We ran PBE on HfMoO5 (Pm, No. 6) (+3% equibiaxial strain in (001)) and found that its hole mass (harmonic mean over directions) is 2.311 m_e, its energy relative to the unstrained cell is 17.30 meV/atom and its mean in-plane stress, positive in tension is 6.368 GPa.
We ran PBE+D3(BJ) on WMoS3Te (P3m1, No. 156) (-1.5% equibiaxial strain in (0001)) and found that its energy relative to the unstrained cell is 7.355 meV/atom and its mean in-plane stress, positive in tension is -4.094 GPa.
When ZrTi2N3 (C2/c, No. 15) is calculated with r2SCAN, the calculated band gap is 0.00 eV.
In the lab, unstrained Ta5Ge3 (α, tetragonal, I4/mcm) shows a = 6.6, c = 12.01 Å. When Ta5Ge3 (I4/mcm, No. 140) (-0.75% equibiaxial strain in (001)) is calculated with PBE, the lattice constant a is 6.616 Å, the lattice constant c is 12.19 Å, the density is 13.98 g/cm³, the mean distance to the nearest neighbour is 2.640 Å, the shortest distance from Ge to its first shell of neighbours is 2.551 Å and the longest distance from Ge to its first shell of neighbours is 3.047 Å.
We ran MACE-MPA-0 (machine-learned potential) on Ba2YCu5S6 (C2/m) (-1.5% biaxial strain in the (100) plane) and found that its energy relative to the unstrained cell is 3.295 meV/atom and its mean in-plane stress, positive in tension is -1.731 GPa.
When W3MoO12 (Pmm2, No. 25) (+3% strain applied along the [001] axis) is calculated with PBEsol, the volume is 14.2 Å³ per atom.
We ran LDA on Sn2GeSi (Pmm2, No. 25) (+1.5% equibiaxial strain in (001)) and found that its energy relative to the unstrained cell is 3.782 meV/atom and its mean in-plane stress, positive in tension is 1.474 GPa.
We ran PBEsol on chalcopyrite LiInS2 (I-42d) and found that its hole mass (harmonic mean over directions) is 0.562 m_e.
We ran PBEsol on HfGeSi (Fdd2) (at 1.5 GPa) and found that its density of states within about 0.2 eV of the Fermi level is 0.312 states/eV per atom.
In experiments on Cu2FeSnS4 (P-42m), the volume is 19.84 Å³/atom (diffraction). When Cu2FeSnS4 (Fmm2, No. 42) is calculated with PET-OMat-S (machine-learned potential), the volume is 20.0 Å³ per atom.
When Pt2Ni3Ge2Si3 (P3m1, No. 156) (at a pressure of 6 GPa) is calculated with PBEsol, the volume is 14.4 Å³ per atom.
We ran PET-OMat-S (machine-learned potential) on HfW2Si6 (C2/m) and found that its lowest optical phonon at the zone centre (negative if imaginary) is 113.4 cm⁻¹.
When Mg3MnZn2O6 (P3m1, No. 156) (P3m1-ordered, unlike-pair fraction 0%) is calculated with PBEsol, the net moment is 0.41 μB per atom.
In the lab, unstrained ZnTe (F-43m) shows a band gap of 2.26 eV (298 K). We ran rSCAN on ZnTe (F-43m, No. 216) (+1.6% equibiaxial strain in (001)) and found that its calculated smallest direct gap is 1.656 eV.
When MgCd2Zn2S5 (R3m) (at 6 GPa) is calculated with PBE, the lowest optical phonon at the zone centre (negative if imaginary) is 28.71 cm⁻¹, the mean electronic relative permittivity is 5.554 and the long-wavelength refractive index (mean over directions) is 2.357.
When CoNiGe2 (Pmn21) is calculated with PBE, the volume is 13.5 Å³ per atom.
When BaPbTi2O6 (Pmm2, No. 25) is calculated with r2SCAN (remark: doubtful: it includes the strain energy of another functional's geometry), the energy of formation is -3.00 eV per atom.
We ran PET-OMat-S (machine-learned potential) on MoHfP2 (P-3m1, No. 164) (+3.6% strain applied along the [11-20] axis) and found that its energy relative to the unstrained cell is 9.633 meV/atom and its uniaxial stress, positive in tension is 5.134 GPa.
When CuAu-ordered InGaP2 (P-4m2) is calculated with r2SCAN, the bulk modulus is 77 GPa.
When Si7Ge (P-43m) is calculated with PBE, the volume is 20.8 Å³ per atom.
We ran PBEsol on InNbO4 (I41md) (at 15 GPa) and found that its density is 6.558 g/cm³, its mean distance to the nearest neighbour is 1.945 Å and its shortest distance from In to another atom is 2.021 Å.
We ran EAM (force field) on PtNi2Cu4 (R3m) (+2% uniaxial strain along [0001]) and found that its volume is 12.0 Å³ per atom.
When CuInC2O6 (R-3, No. 148) is calculated with PBEsol, the calculated band gap is 0.23 eV.
We ran PET-OMAD-S (machine-learned potential) on SrPbTi2O6 (P4/mmm, No. 123) (P4/mmm-ordered, unlike-pair fraction 33%) and found that its volume is 11.9 Å³ per atom.